## ZnPtHfMg (space group F-43m, no. 216), +1.5% biaxial strain in the (001) plane
TM results
mean atomic volume: 17 Å^3/atom

## AuHf4SiC2 (space group P-6m2, no. 187)
mBEEF results
mean atomic volume: 16 Å^3/atom

## B2NP (space group P-4m2, no. 115)
GGA-PBEsol results
mean atomic volume: 9 Å^3/atom

## Mo4CoNb (space group Cmm2, no. 35)
HISS results
mean atomic volume: 15 Å^3/atom

## PbSn2Ca3Te6 (space group C2/m, no. 12)
r²SCANh+SOC results
mean atomic volume: 33 Å^3/atom

## Zr3ScN (space group Pm-3m, no. 221)
r²SCAN+rVV10 results
mean atomic volume: 19 Å^3/atom

## Sr2CaSe3 (space group P-3m1)
PET-OMAD-S (machine-learned potential) results
mean atomic volume: 28 Å^3/atom

## GaCd2LiTe4 (space group I-42m, no. 121)
PET-OMat-S+D3(BJ) (machine-learned potential) results
mean atomic volume: 32 Å^3/atom

## hexagonal WSi2 (space group P6222)
PET-OMAD-S (machine-learned potential) results
mean atomic volume: 13 Å^3/atom
experiment: WSi2 (I4/mmm): volume = 13.48 Å³/atom (diffraction)

## ordered Sr0.5Ca1.5Rh3Zn (space group R3m, no. 160)
SG4 results
mean atomic volume: 18 Å^3/atom

## Li2PtSc (space group P4/mmm, no. 123), at 10 GPa
MACE-MPA-0 (machine-learned potential) results
mean atomic volume: 15 Å^3/atom

## HgZn2SeTe2 (space group Imm2)
HSE results
mean atomic volume: 29 Å^3/atom

## diarsenic triselenide (space group R-3m, no. 166)
HSE06+D3 results
mean atomic volume: 23 Å^3/atom
experiment: As2Se3 (P21/c): volume = 25.62 Å³/atom (diffraction)

## Al2BAs3 (space group Imm2, no. 44), +1% biaxial strain in the (100) plane
PBEsol+D3 results
mean atomic volume: 20 Å^3/atom

## AlLu2CaO (space group P4/mmm, no. 123)
LAK results
mean atomic volume: 21 Å^3/atom

## ordered In0.6Al0.4Sb (space group Imm2, no. 44)
GGA-PBEsol results
mean atomic volume: 32 Å^3/atom

## ordered In0.8Ga0.2P0.8Sb0.2 (space group Imm2, no. 44), at 1.5 GPa
r²SCAN results
mean atomic volume: 26 Å^3/atom

## AlRhTi (space group P6_3/mmc, no. 194)
r²SCAN results
mean atomic volume: 15 Å^3/atom

## Cd2MgZn3Te6 (space group P1)
GGA-PBEsol results
mean atomic volume: 31 Å^3/atom

## ordered Si0.75Sn0.25 (space group C2/m, no. 12)
r²SCAN results
mean atomic volume: 23 Å^3/atom

## Pd3Mo (space group I4/mmm, no. 139)
SCAN+rVV10 results
mean atomic volume: 15 Å^3/atom

## In4AlSbP4 (space group Imm2)
r²SCAN+D3(BJ) results
mean atomic volume: 26 Å^3/atom

## Ca2SSe (space group R3m)
PET-MAD-S 1.6 (machine-learned potential) results
mean atomic volume: 25 Å^3/atom

## Ag2BaAs2 (space group I4/mmm, no. 139)
r²SCAN+SOC results
mean atomic volume: 24 Å^3/atom
experiment: volume = 23.02 Å³/atom (295 K, diffraction)